Simulation summary

[DFT (PBEsol)] fluorite CdF₂, uniaxial [111] strain of -1.5% (remark: doubtful: two programs disagree under PBEsol): lattice thermal conductivity at 300 K, averaged over x, y and z = 3.791 W/mK, lattice contribution to the thermal conductivity normal to the c axis at 300 K = 3.714 W/mK, κL along the c axis at 300 K = 3.945 W/mK, κl,avg (300 K, no isotope scattering) = 3.799 W/mK; vs measured: unstrained CdF2 (Fm-3m): thermal conductivity = 4.4 W/(m K) (300 K, steady-state longitudinal heat flow), thermal conductivity = 4.3 W/(m K) (300 K)
[SCAN+rVV10] L12 Pt₃In (Pm-3m), uniaxial [111] strain of +2.25%: average volume per atom = 15.7 A^3/atom; vs measured: unstrained Pt3In (Pm-3m): volume = 15.86 Å³/atom (diffraction)
[rVV10] HBr phase III (remark: without LO-TO splitting): highest-frequency Γ mode without LO–TO splitting = 2185 cm-1
[SevenNet-l3i5 (machine-learned potential)] tetragonal SrCa₂LaNi (P4/mmm), (100) in-plane biaxial strain of -1.5%: lowest ω_opt(Γ) (< 0 if imaginary) = -56.20 cm-1
[DFT (r2SCAN)] IrPdCuGa (F-43m), at 5 GPa: electronic density of states near the Fermi level (within about 0.2 eV) = 0.329 states/eV per atom, ⟨vF⟩ = 6.002 10⁵ m/s
[DFT (LDA)] KAgB2O4 (Cm): electron effective mass = 0.79 mₑ
[DFT (PBEsol)] Mg6NPAs2 (Fm-3m): elastic modulus C44 = 25.91 GPa, Poisson's ratio (Voigt–Reuss–Hill average) = 0.276, longitudinal sound speed in the polycrystalline material = 6.190 km/s, transverse elastic wave velocity in the polycrystal = 3.442 km/s, Debye temperature ΘD from the average sound velocity = 436.0 K
[hybrid DFT (HSE06)] FrBiN2 (Fd-3m): enthalpy of formation = 1.11 eV/atom
[DFT (r2SCAN)] Cu2CdSiSeTe3 (Cm): average Cu-site bond length (4 nearest neighbors) = 2.538 Å
[r2SCAN+SOC] trigonal ZrPtS₂Te₂ (P3m1): computed bandgap = 0.00 eV
[DFT (PBEsol)] monoclinic Rb₂Zn₂OSe₂ (C2/m), uniaxial [100] strain of -2%: average volume per atom = 23.2 A^3/atom
[vdW-DF2] rhombohedral ZnGa₄P₄S (R3m), under biaxial strain of +1.5% in the (11-20) plane, other dimensions fixed: E_strain = 4.282 meV atom⁻¹, ⟨σ∥⟩ (tension positive) = 2.125 GPa
[hybrid DFT (HSE06)] trigonal Fe₂PdAl₃ (P-3m1): electronic density of states near the Fermi level (within about 0.4 eV) = 0.206 states/eV per atom, Voigt–Reuss–Hill shear modulus = 129.0 GPa, modulus of elasticity (Hill average) = 315.2 GPa, Poisson's ratio (Voigt–Reuss–Hill average) = 0.221, longitudinal sound speed in the polycrystalline material = 7.285 km/s, transverse elastic wave velocity in the polycrystal = 4.359 km/s
[PET-OMat-S (machine-learned potential)] HfTiVN3 (P3m1): elastic modulus C44 = 169.0 GPa, Poisson's ratio (Voigt–Reuss–Hill average) = 0.259, longitudinal sound speed in the polycrystalline material = 6.938 km/s, transverse elastic wave velocity in the polycrystal = 3.959 km/s, Debye temperature ΘD from the average sound velocity = 605.6 K
[DFT (r2SCAN)] trigonal Cd₅HgSe₄Te₂ (P3m1), uniaxial [11-20] strain of +1.5%: ⟨ε⊥⟩ = -0.539 %
[GAM] tetragonal SrTa₂O₆ (P4/mmm): computed bandgap = 2.19 eV; vs measured: SrTa2O6 (Pnma): band gap = 4.4 eV (powder, diffuse-reflection absorption spectroscopy)
[hybrid DFT (HSE06)] CaFe2O4-type SrIn₂O₄, under uniaxial strain of +2.4% in the [001] direction, other dimensions fixed: computed bandgap = 3.36 eV; vs measured: unstrained SrIn2O4 (tunnel structure, Pnma): band gap = 3.6 eV
[DFT (PBEsol)] tetragonal AgCuCdSiTe₄ (I-4), (110) in-plane biaxial strain of +1% (remark: without LO-TO splitting): highest-frequency Γ mode without LO–TO splitting = 339 cm-1
[SevenNet-0 (machine-learned potential)] monoclinic YInSe₂S (Cc): average volume per atom = 27.1 A^3/atom
[DFT (r2SCAN)] orthorhombic La₂Pd₂ZnHgGa₄ (C222): enthalpy of formation = -0.68 eV/atom
[DFT (PBEsol)] monoclinic Ge₃Si₆C (Cm), uniaxial [001] strain of -3%: computed bandgap = 0.00 eV
[DFT (r2SCAN)] Bi2ScAlO6 (R3), -0.75% biaxial strain in the (0001) plane: strain component in the direction normal to (0001) = 0.383 %
[r2SCAN-L] tetragonal B₂NP (I-42d), under uniaxial strain of +2% in the [100] direction, other dimensions fixed: computed bandgap = 2.49 eV
[GFN1-xTB (tight binding)] tetragonal InGa₄As₅ (I-4) (remark: without LO-TO splitting): highest-frequency Γ mode without LO–TO splitting = 239 cm-1